Band gap, by material and method

### Nb2PdS5 (C2/m)
| source | value | notes |
|---|---|---|
| GGA-PBE | 0.00 eV | calculated |
| HSE06 hybrid DFT | 0.00 eV | calculated |
| r2SCAN meta-GGA | 0.00 eV | calculated |
| r2SCAN+rVV10 | 0.00 eV | calculated |
| measured | 0 eV | a metal, no gap |

### CuAu-type LiBi
| source | value | notes |
|---|---|---|
| vdW-DF | 0.00 eV | calculated |
| GGA-PBEsol | 0.00 eV | calculated |
| LDA (VWN)+SOC | 0.00 eV | calculated |
| r2SCAN meta-GGA | 0.00 eV | calculated |
| RPBE | 0.00 eV | calculated |
| DFT-LDA | 0.00 eV | calculated |
| GGA-PBE | 0.00 eV | calculated |
| vdW-DF-C09 | 0.00 eV | calculated |
| measured | 0 eV | a metal, no gap |

### columbite MgNb2O6
| source | value | notes |
|---|---|---|
| DFT-LDA | 3.68 eV | calculated |
| r2SCAN meta-GGA | 4.11 eV | calculated |
| revPBE | 3.65 eV | calculated |
| PBE0 | 6.07 eV | calculated |
| HSE06 hybrid DFT | 5.20 eV | calculated |
| GGA-PBE | 3.64 eV | calculated |
| HSE06@PBE | 5.64 eV | calculated |
| r2SCAN+D4 | 4.12 eV | calculated |
| measured | 4.2 eV | optical gap, single crystal, 15 K, optical absorption edge |

### CsPb2Br5 (I4/mcm)
| source | value | notes |
|---|---|---|
| GGA-PBE | 2.98 eV | calculated |
| DFT-LDA | 2.85 eV | calculated |
| PBEsol+D3 | 2.89 eV | calculated |
| HSE06@PBE | 3.83 eV | calculated |
| SCAN | 3.28 eV | calculated |
| measured | 3.4 eV | optical gap, tetragonal layered, single crystal, UV-vis absorption |

### Na2CaV4O12 (P4/nbm)
| source | value | notes |
|---|---|---|
| r2SCAN meta-GGA | 3.25 eV | calculated |
| GGA-PBEsol | 2.82 eV | calculated |
| GGA-PBE | 2.82 eV | calculated |
| HSE06 hybrid DFT | 4.44 eV | calculated |
| r2SCAN+U | 3.28 eV | calculated |
| DFT-LDA | 2.79 eV | calculated |
| HSEsol | 4.29 eV | calculated |
| r2SCAN+rVV10 | 3.13 eV | calculated |
| measured | 2.92 eV | optical gap, at an unstated temperature, on a polycrystal |

### Ti2InN (P63/mmc)
| source | value | notes |
|---|---|---|
| r2SCAN meta-GGA | 0.00 eV | calculated |
| AM05 | 0.00 eV | calculated |
| LAK | 0.00 eV | calculated |
| PBE+SOC | 0.00 eV | calculated |
| HSE06 hybrid DFT | 0.00 eV | calculated |
| v2-sregTM | 0.00 eV | calculated |
| GGA-PBE | 0.00 eV | calculated |
| GGA-PBEsol | 0.00 eV | calculated |
| measured | 0 eV | Cr2AlC type, a metal, no gap |

### KCaF3 (Pnma)
| source | value | notes |
|---|---|---|
| GGA-PBE | 6.66 eV | calculated |
| HSE06 hybrid DFT | 8.97 eV | calculated |
| r2SCAN meta-GGA | 7.66 eV | calculated |
| r2SCAN+rVV10 | 7.65 eV | calculated |
| vdW-DF3-opt2 | 6.77 eV | calculated |
| DD-r2SCANH | 12.79 eV | calculated |
| measured | 10.86 eV | - |

### hexagonal NbSi2
| source | value | notes |
|---|---|---|
| PBEsol+DMFT | 0.00 eV | calculated |
| revTPSS | 0.00 eV | calculated |
| LDA (VWN) | 0.00 eV | calculated |
| DFT-LDA | 0.00 eV | calculated |
| GGA-PBEsol | 0.00 eV | calculated |
| MS-PBEl | 0.00 eV | calculated |
| HSE06 hybrid DFT | 0.00 eV | calculated |
| r2SCAN meta-GGA | 0.00 eV | calculated |
| measured | 0 eV | a metal, no gap |

### monoclinic K2TeBr6 (P21/c)
| source | value | notes |
|---|---|---|
| HSE06 hybrid DFT | 2.76 eV | calculated |
| r2SCAN+rVV10 | 2.33 eV | calculated |
| HSEsol | 2.89 eV | calculated |
| DD-r2SCANH with spin-orbit coupling | 3.38 eV | calculated |
| measured | 2.17 eV | optical gap, optical |

### beta-NaFeO2-type ZnGeN2
| source | value | notes |
|---|---|---|
| PBE0@PBE | 3.68 eV | calculated |
| G0W0 from HSE06, on the r2SCAN structure | 3.78 eV | calculated |
| GGA-PBE | 1.68 eV | calculated |
| PBE0 | 3.98 eV | calculated |
| r2SCANh, on the r2SCAN structure | 3.06 eV | calculated |
| RPBE | 1.56 eV | calculated |
| HSE06 hybrid DFT | 3.26 eV | calculated |
| mBJ | 3.07 eV | calculated |
| measured | 3.4 eV | vapor-liquid-solid grown, photoluminescence |
| measured | 3.3 eV | approximate value |
| measured | 3.2 eV | powder, diffuse reflectance at room temperature |
| measured | 3.42 eV | powder |

### AlSnO(BO3) (Pnma)
| source | value | notes |
|---|---|---|
| r2SCAN+rVV10 | 2.87 eV | calculated |
| evGW0 | 4.62 eV | calculated |
| r2SCAN meta-GGA | 3.13 eV | calculated |
| HSE06 hybrid DFT | 3.66 eV | calculated |
| measured | 3.69 eV | powder, UV/Vis diffuse reflectance |
| measured | 3.73 eV | powder, UV/Vis diffuse reflectance |

### Cd4SiSe6 (Cc)
| source | value | notes |
|---|---|---|
| HSE06 hybrid DFT | 1.79 eV | calculated |
| QSGW | 2.53 eV | calculated |
| r2SCANh | 1.89 eV | calculated |
| r2SCAN+rVV10 | 1.31 eV | calculated |
| G0W0 with spin-orbit coupling | 2.05 eV | calculated |
| DD-r2SCANH with spin-orbit coupling | 2.12 eV | calculated |
| measured | 1.95 eV | monoclinic |
| measured | 1.74 eV | single crystal, direct, photocurrent quantum yield spectra |